First-principles data

* Ta₂RuAl₅ (space group P4/mmm, tetragonal): MACE-MPA-0 (machine-learned potential) ΔH_f -0.24 eV/atom
* MoSi2-type Ti₂Pd (space group I4/mmm, tetragonal), +0.75% isotropic strain within the (001) plane: MEAM (force field) (remark: doubtful: it relaxed to a cell whose proportions differ from the given one's by over 8%) lowest optical-branch frequency at the BZ center (negative for an imaginary mode) 187.3 cm-1
* rock-salt SrS (space group Fm-3m), +0.75% biaxial strain in the (001) plane: DFT (PBEsol) bulk modulus B_0 50 GPa; vs experiment: unstrained SrS (Fm-3m): bulk modulus = 58 GPa (powder)
* BaAu₅ (space group P6/mmm, hexagonal): DFT-LDA DOS within ~0.2 eV of E_F 0.401 states/eV per atom